Simulation summary

crystal  symmetry  case  theory  remark  result  experiment
orthorhombic MgHgZnTe₃  Pmm2  -  M06-SX  -  computed lowest direct bandgap 1.606 eV  -
tetragonal In₄GaAl₃As₈  P4̄m2  -  PBEsol  -  directionally averaged hole effective mass (harmonic mean) 0.082 m_e; G_VRH 32.50 GPa; VRH Young's modulus 83.25 GPa; elastic stiffness coefficient c11 114.0 GPa; elastic stiffness coefficient c12 27.95 GPa  -
BaNbB4  Cmmm  -  optB88-vdW  -  computed energy band gap 0.0 eV  -
trigonal SrCa₂Sb₂  P3̄m1  -  SevenNet-l3i5 (machine-learned potential)  without LO-TO splitting  ω_max(Γ) 166 cm^-1  -
RbKSb2S4  C2  +0.8% biaxial strain in the (001) plane  DD-RSH-CAM  -  computed lowest direct bandgap 3.128 eV  -
rhombohedral KLi₃AgNBr₂  R3m  -  PBEsol  doubtful: the cell and its end members may not have kept one structure  formation energy referenced to the R3̄m phases of KLi₄NBr₂ and KAg₄NBr₂ -50.9 meV/atom  -
Co5Ga  Cmmm  -  MACE-MPA-0 (machine-learned potential)  without LO-TO splitting  ω_max(Γ) 233 cm^-1  -
monoclinic Sc₄AsSb₂Bi  P2/m  -  SCAN+rVV10  -  enthalpy of formation -1.1 eV/atom  -
orthorhombic Cs₄Mg₂Pb₂As₃P  Fmm2  -  r²SCAN  without LO-TO splitting  ω_max(Γ) 223 cm^-1  -
K6O2Se  P-31m  -  SevenNet-l3i5 (machine-learned potential)  -  G_VRH 10.21 GPa; VRH Young's modulus 26.84 GPa; elastic stiffness coefficient c11 42.32 GPa; elastic stiffness coefficient c12 21.39 GPa; elastic stiffness coefficient c13 15.86 GPa; elastic stiffness coefficient c33 31.00 GPa  -
monoclinic hafnium diselenide (HfSe₂)  P2₁/c  -  r²SCAN  -  enthalpy of formation -1.4 eV/atom  -
hexagonal CaBi  P6₃/mmc  -0.8% biaxial strain in the (0001) plane  PBEsol  -  density of states within about 0.2 eV of the Fermi energy 0.342 states/eV per atom; mean Fermi speed 7.792 10⁵ m/s; avg. in-plane stress (+ = tension) -0.678 GPa  -
tetragonal LaFe₂C₂  I4/mmm  +4.5% biaxial strain in the (001) plane  LDA  without LO-TO splitting  ω_max(Γ) 584 cm^-1  -
hexagonal niobium diboride  -  +0.8% biaxial strain in the (10-10) plane  PBEsol+SOC  -  V/N 9 Å^3/atom  -
monoclinic AgCoS₂  C2/m  -  r²SCAN  -  V/N 17 Å^3/atom  -
monoclinic BaGaNbO₅  C2/c  -  PBEsol  -  static dielectric constant 68  -
tetragonal AuPdCuSn  I4̄m2  -  PBEsol  without LO-TO splitting  ω_max(Γ) 169 cm^-1  -
Ti₂InC MAX phase  -  +3.6% biaxial strain in the (10-10) plane  r²SCAN  -  intrinsic resistivity at 300 K 15 micro-ohm cm  unstrained Ti2InC (P63/mmc): resistivity = 20 μΩ cm (polycrystal, 295 K)
orthorhombic BaAgSnSb  Cmcm  -  PBEsol  -  density of states within about 0.2 eV of the Fermi energy 0.366 states/eV per atom  -
monoclinic InAsS  P2₁/m  +2.4% uniaxial strain along [100]  LDA  -  strain energy E_s 2.488 meV/atom; uniaxial stress σ (positive in tension) 1.544 GPa  -
rhombohedral AgIrS₂  R3̄m  on the lattice of AuIrS2  PBEsol  -  computed energy band gap 0.8 eV  -
ZnAl6SiN8  P-42m  -  PET-MAD-S 1.6 (machine-learned potential)  -  G_VRH 129.7 GPa; VRH Young's modulus 318.5 GPa; elastic stiffness coefficient c11 300.9 GPa; elastic stiffness coefficient c12 142.0 GPa; elastic stiffness coefficient c13 145.5 GPa; elastic stiffness coefficient c33 286.9 GPa  -
Cs5HBrF3  Cm  -  PBEsol  -  G_VRH 6.78 GPa; VRH Young's modulus 17.38 GPa; highest Γ-point phonon frequency of the simulation cell 610.6 cm^-1; formation energy referenced to the C2/m phases of Cs₅HF₄ and Cs₅HBr₄ 30.11 meV/atom; ν_H 0.282; longitudinal sound speed in the polycrystalline material 2.290 km s⁻¹  -
CdHfN2  R-3m  -  LDA  -  lowest zone-centre optic mode frequency (negative when imaginary) 65.80 cm^-1  -
hexagonal Mn3Sn  P63/mmc  -  PBEsol  -  enthalpy of formation 0.1 eV/atom  -
cubic tricalcium silicate (Ca₃SiO₅)  P4̄3m  -  BEEF-vdW  -  bulk modulus B_0 96 GPa  -
Pd2GeSi  Pmc21  -  MACE-MPA-0 (machine-learned potential)  -  V/N 16 Å^3/atom  -
cubic Cs₂LiBiCl₆  Fm3̄m  -  B1WC  -  computed lowest direct bandgap 4.978 eV  -
GaAl5P6  P-4m2  -  LDA  -  V/N 20 Å^3/atom  -
orthorhombic Zr₂AgAl  Pmmm  -  PBEsol  without LO-TO splitting  ω_max(Γ) 287 cm^-1  -
hexagonal bismuth selenobromide (BiSeBr)  P6₃mc  +0.75% biaxial strain in the (0001) plane  PET-MAD-S 1.6+D3(BJ) (machine-learned potential)  without LO-TO splitting  ω_max(Γ) 186 cm^-1  BiSeBr (Pnma): highest zone-centre phonon = 180 cm⁻¹ (film, Raman)
tetragonal Cs₃RbS₂  P4̄m2  at 0.5 GPa  LDA  -  relative permittivity ε_r (electronic contribution, averaged over directions) 3.612; zero-frequency electronic refractive index (directional average) 1.901; linear birefringence (e-ray index minus o-ray index) 0.000  -